La6N2O2Se3S in No. 8 was studied in r2SCAN, where its enthalpy of formation equals -2.6 eV per atom.

NbMoSi in No. 189 was studied in PBEsol, where its incompressibility equals 233 GPa.

Li2TiTeO6 in No. 225 was studied in r2SCAN, where its enthalpy of formation equals -2.1 eV per atom.

Within MS0, Cu4AlGaS6 in No. 8 (remark: doubtful: it includes the strain energy of another functional's geometry) is found to have an enthalpy of formation of -0.6 eV per atom.

Within r2SCAN, Cu3BiTe4 in No. 139 is found to have an average volume per atom of 24 Å3/atom.

Within HSE06, Ba2Ir2CoRhB4 in No. 21 is found to have an average volume per atom of 17 Å3/atom.

La5Si2O12 in C2/m was studied in PBEsol, where its enthalpy of formation equals -3.1 eV per atom.

Within B1WC, Ca3SbIBr2 in No. 123 is found to have a calculated bandgap of 2.2 eV.

Within HSE12s+SOC, ScPd5P in No. 123 is found to have a D(E) averaged from about 0.2 eV below to about 0.2 eV above E_F of 0.195 states/eV per atom.

Within LDA, Au2SbSn in No. 6 (remark: doubtful: it includes the strain energy of another functional's geometry) is found to have an enthalpy of formation of -0.1 eV per atom.

Within rev-vdW-DF2, Ca3GeS4 in No. 25 is found to have an enthalpy of formation of -1.8 eV per atom.

Within HSE06, MgInBr3 in Pm-3m is found to have a calculated bandgap of 3.9 eV.

Within rVV10, H2Cl3 in Fdd2 (remark: doubtful: the k-mesh, or the interpolation on it, may be too coarse) is found to have an average nearest-neighbor distance ⟨d_NN⟩ of 1.710 Å, an a-axis length of 2.353 Å and a mean Cl-site bond distance (CN = 2) of 2.353 Å.

Within r2SCAN, YScInN3 in No. 107 ((001) in-plane biaxial strain of -0.8%) is found to have a lattice strain perpendicular to the (001) planes of 0.721 %.

ZrGeO4 in I41/amd was studied in optPBE-vdW, where its enthalpy of formation equals -2.8 eV per atom.

Si3Ge2Sn in No. 119 was studied in PET-MAD-S 1.6 (machine-learned potential) (remark: without LO-TO splitting), where its maximum zone-center phonon frequency (no LO-TO splitting) equals 459 1/cm.

Within MACE-MPA-0 (machine-learned potential), Co2AuSi2 in No. 127 is found to have a lowest ω_opt(Γ) (< 0 if imaginary) of 16.20 1/cm.

Within r2SCAN, Ta3W in No. 63 (with the lattice vectors of V3W) is found to have a D(E) averaged from about 0.2 eV below to about 0.2 eV above E_F of 0.763 states/eV per atom.

Cs2Li2SeTe in No. 99 was studied in r2SCAN, where its reciprocal of the direction-averaged inverse hole effective mass equals 0.911 m_0.

InGaSe2 in P3m1 (at 2 GPa) was studied in DD-PBE0, where its calculated minimum vertical band gap equals 1.189 eV.

Within r2SCAN, TaIrRhIn in I-4m2 is found to have a ρλ along the c-axis of 21.67 10⁻¹⁶ Ω m².

TeSe2 in No. 166 (under uniaxial strain of +0.5% in the [1-100] direction) was studied in r²SCAN+D3(BJ), where its calculated minimum vertical band gap equals 0.223 eV.

HfV2S4Se2 in P-3m1 was studied in vdW-DF2, where its calculated bandgap equals 0.0 eV.

Within SevenNet-0 (machine-learned potential), MnTe in Cmc21 (remark: doubtful) is found to have an average volume per atom of 32 Å3/atom. Measurements on MnTe (P63/mmc) find a volume of 25.20 Å³/atom (diffraction).